First-principles data

| Compound | Space group | Case | Method | Volume per atom [Å³/atom] | measured |
|---|---|---|---|---|---|
| Cu | Fm-3m | - | CHGNet 0.3.0 (machine-learned potential) | 11.8 | volume = 11.83 Å³/atom (diffraction) |
| VOF3 | Pnc2 | +1.5% biaxial strain in the (100) plane | PBE+D3(BJ) | 14.2 | unstrained VOF3 (P21/c): volume = 13.02 Å³/atom (183 K, diffraction) |
| In3GaSe2S2 | #156 | - | PET-OMat-S+D3(BJ) (machine-learned potential) | 26.7 | - |
| Pb3SnSeTe3 | #123 | -0.5% uniaxial strain along [110] | LDA | 30.3 | - |
| HfTiO4 | #119 | - | MACE-MPA-0 (machine-learned potential) | 13.0 | - |
| HfV2H4 | #88 | -2% biaxial strain in the (100) plane | PBE | 8.0 | - |
| TaWMo2P4 | Amm2 | +1% biaxial strain in the (001) plane | PET-OMat-S (machine-learned potential) | 15.1 | - |
| YRu2P2 | I4/mmm | -2% uniaxial strain along [001] | PET-OMat-S (machine-learned potential) | 15.5 | - |